Cu2CrSbTe4 (R-3m), 2 + 2 superlattice by DFT-LDA → net magnetization 0.4 μ_B/atom
MgZnC (F-43m), 1 + 1 superlattice by GGA-PBEsol → ΔHf 0.4 eV per atom
barium strontium carbide (BaSrC4) (No. 12), 2 + 2 superlattice by r²SCAN → ΔHf -0.2 eV per atom
lithium yttrium copper phosphide (LiYCu2P2) (No. 164) by r²SCAN → unit-cell edge length a 3.963 Å, c lattice constant 6.600 Å, volumetric mass density 5.270 g/cm³, average nearest-neighbour interatomic distance 2.457 Å, average bond length from Y to its 14 closest atoms 3.059 Å
Zr2TeSe (No. 26), 1 + 1 superlattice by LAK (remark: doubtful: it includes the strain energy of another functional's geometry) → ΔHf -1.0 eV per atom
intermetallic Cu6InSn (No. 129), 2 + 2 superlattice by vdW-DF3-opt1 → density of states within about 0.4 eV of the Fermi energy 0.256 states/eV per atom
MgSiAsP (No. 24), 1 + 1 superlattice by PBEsol+D3(BJ) (remark: doubtful: it includes the strain energy of another functional's geometry) → ΔHf -0.3 eV per atom
sodium lithium tantalum oxide (NaLiTa2O6) (No. 146), 1 + 1 superlattice by GGA-PBEsol → V/N 11 Å3/atom
KTaO3 (Pm-3m) by MS0 → theoretical energy band gap 2.4 eV; vs observed: band gap 3.5 eV (powder, diffuse reflectance)
potassium sodium indium arsenide (KNaIn2As2) (No. 8), 1 + 1 superlattice by SevenNet-0 (machine-learned potential) → V/N 31 Å3/atom
Mg4ZnSiAl4 (No. 47), 1 + 1 superlattice by GGA-PBEsol (remark: doubtful) → density of states within about 0.4 eV of the Fermi energy 0.374 states/eV per atom
intermetallic CoAg2NiAl4 (No. 47) by optB88-vdW → density of states within about 0.4 eV of the Fermi energy 0.377 states/eV per atom, spin polarization near the Fermi level -4.08 %, largest on-site spin moment 0.178 μB